Experimentally, Tl (Im-3m) has a volume of 29.25 Å³/atom (diffraction). Calculations on Tl (Im-3m) with PET-OMAD-S (machine-learned potential) yield a volume of 28.5 Å³ per atom.
Experiment gives unstrained TaC (Fm-3m) a volume of 11.04 Å³/atom (diffraction). Calculations on rock-salt TaC (Fm-3m) (+0.8% biaxial strain in the (001) plane) with LDA yield a volume of 11.0 Å³ per atom.
With revPBE, we obtain for tetragonal NbSiC (P4/nmm) a volume of 12.1 Å³ per atom.
Experiment gives Nb (Im-3m) at ambient pressure a volume of 18.07 Å³/atom (diffraction). Calculations on bcc Nb (at p = 20 GPa) with PET-OMat-S (machine-learned potential) yield a volume of 16.6 Å³ per atom.
With GGA-PBEsol, we obtain for GaAlN2 (R3m) (at 4.5 GPa) a volume of 10.7 Å³ per atom.
With LDA, we obtain for trigonal ordered Mg0.5Zn0.5O (P3m1) ((0001)-plane biaxial strain: -0.75%) a volume of 11.5 Å³ per atom.
When LuPt3 (Pm-3m) is measured, the volume is 16.33 Å³/atom (diffraction). With GGA-PBEsol, we obtain for L12 LuPt3 a volume of 16.3 Å³ per atom.
Calculations on trigonal TaMoCS (P3m1) with AM05 yield a volume of 12.5 Å³ per atom.
In experiments on ScNi (Pm-3m), the volume is 15.94 Å³/atom (diffraction). With PET-OMAD-S (machine-learned potential), we obtain for cubic ScNi (Pm-3m) a volume of 15.2 Å³ per atom.
In experiments on unstrained ZnS (P63mc), the volume is 19.81 Å³/atom (diffraction). With PBEsol+D3(BJ), we obtain for wurtzite ZnS ((0001)-plane biaxial strain: +1%) a volume of 19.0 Å³ per atom.
Calculations on B2 RhZn with GGA-PBEsol yield a volume of 13.2 Å³ per atom.
Calculations on K2PtBr4 (P4/mmm) with PET-OMAD-S (machine-learned potential) yield a volume of 33.1 Å³ per atom.
With GGA-PBEsol, we obtain for D022 HfAl3 (I4/mmm) a volume of 16.9 Å³ per atom.
With GGA-PBEsol, we obtain for Cd4SeS3 (Cm) a volume of 25.6 Å³ per atom.
In experiments on SnO2 (P42/mnm), the volume is 11.92 Å³/atom (diffraction). Calculations on rutile SnO2 (P42/mnm) with GGA-PBEsol yield a volume of 12.2 Å³ per atom.
With PET-OMAD-S (machine-learned potential), we obtain for cubic Sc4SN3 (Pm-3m) a volume of 12.6 Å³ per atom.